{"compound": "K3Rh6Ge2Sb4", "space_group": "I4/mmm", "method": "PBEsol, harmonic", "lowest optical phonon at Γ (negative if imaginary) by PBEsol [cm⁻¹]": 23, "highest phonon at Γ without the LO shift by PBEsol [cm⁻¹]": 258, "lowest phonon among the waves that double the cell (negative if imaginary) by PBEsol [cm⁻¹]": 13, "most imaginary phonon (negative, or 0 if there is none) by PBEsol [cm⁻¹]": 0, "top of the phonon spectrum by PBEsol [cm⁻¹]": 259, "mean phonon frequency by PBEsol [cm⁻¹]": 150}
{"compound": "NaCl-type lanthanum monotelluride", "method": "PBEsol, harmonic", "lowest optical phonon at Γ (negative if imaginary) by PBEsol [cm⁻¹]": 156, "highest phonon at Γ without the LO shift by PBEsol [cm⁻¹]": 156, "lowest phonon among the waves that double the cell (negative if imaginary) by PBEsol [cm⁻¹]": 46, "most imaginary phonon (negative, or 0 if there is none) by PBEsol [cm⁻¹]": 0, "top of the phonon spectrum by PBEsol [cm⁻¹]": 156, "mean phonon frequency by PBEsol [cm⁻¹]": 102}
{"compound": "LaNi3Si2", "space_group": "P6/mmm", "system": "element: La", "method": "PBEsol, harmonic", "lowest optical phonon at Γ (negative if imaginary) by PBEsol [cm⁻¹]": 28, "highest phonon at Γ without the LO shift by PBEsol [cm⁻¹]": 359, "lowest phonon among the waves that double the cell (negative if imaginary) by PBEsol [cm⁻¹]": -32, "most imaginary phonon (negative, or 0 if there is none) by PBEsol [cm⁻¹]": -32, "top of the phonon spectrum by PBEsol [cm⁻¹]": 388}
{"compound": "chromium(II) orthosilicate (Cr2SiO4)", "space_group": "Fddd", "system": "element: Si", "method": "PBEsol, harmonic", "lowest optical phonon at Γ (negative if imaginary) by PBEsol [cm⁻¹]": 70, "highest phonon at Γ without the LO shift by PBEsol [cm⁻¹]": 936, "lowest phonon among the waves that double the cell (negative if imaginary) by PBEsol [cm⁻¹]": 99, "most imaginary phonon (negative, or 0 if there is none) by PBEsol [cm⁻¹]": 0, "top of the phonon spectrum by PBEsol [cm⁻¹]": 1007, "mean phonon frequency by PBEsol [cm⁻¹]": 437}
{"compound": "Tl2MgSnTe4", "space_group": "I-42m", "system": "element: Tl", "method": "PBEsol, harmonic", "lowest optical phonon at Γ (negative if imaginary) by PBEsol [cm⁻¹]": 27, "highest phonon at Γ without the LO shift by PBEsol [cm⁻¹]": 248, "lowest phonon among the waves that double the cell (negative if imaginary) by PBEsol [cm⁻¹]": 19, "most imaginary phonon (negative, or 0 if there is none) by PBEsol [cm⁻¹]": 0, "top of the phonon spectrum by PBEsol [cm⁻¹]": 253, "mean phonon frequency by PBEsol [cm⁻¹]": 91}
{"compound": "Cs2SrPbI6", "space_group": "P4/mmm", "system": "element: Cs", "method": "PBEsol, harmonic", "lowest optical phonon at Γ (negative if imaginary) by PBEsol [cm⁻¹]": -26, "highest phonon at Γ without the LO shift by PBEsol [cm⁻¹]": 154, "lowest phonon among the waves that double the cell (negative if imaginary) by PBEsol [cm⁻¹]": -27, "most imaginary phonon (negative, or 0 if there is none) by PBEsol [cm⁻¹]": -27, "top of the phonon spectrum by PBEsol [cm⁻¹]": 164}
{"compound": "Mg2FeH6", "space_group": "Fm-3m", "method": "PBEsol, harmonic", "lowest optical phonon at Γ (negative if imaginary) by PBEsol [cm⁻¹]": 220, "highest phonon at Γ without the LO shift by PBEsol [cm⁻¹]": 1920, "lowest phonon among the waves that double the cell (negative if imaginary) by PBEsol [cm⁻¹]": 152, "most imaginary phonon (negative, or 0 if there is none) by PBEsol [cm⁻¹]": 0, "top of the phonon spectrum by PBEsol [cm⁻¹]": 1953, "mean phonon frequency by PBEsol [cm⁻¹]": 833, "observed": "highest zone-centre phonon 1873 cm⁻¹ (Raman and inelastic neutron scattering)"}
{"compound": "BiAl(BO3)2", "space_group": "R-3", "method": "PBEsol, harmonic", "lowest optical phonon at Γ (negative if imaginary) by PBEsol [cm⁻¹]": 120, "highest phonon at Γ without the LO shift by PBEsol [cm⁻¹]": 1249, "lowest phonon among the waves that double the cell (negative if imaginary) by PBEsol [cm⁻¹]": 58, "most imaginary phonon (negative, or 0 if there is none) by PBEsol [cm⁻¹]": 0, "top of the phonon spectrum by PBEsol [cm⁻¹]": 1363, "mean phonon frequency by PBEsol [cm⁻¹]": 525}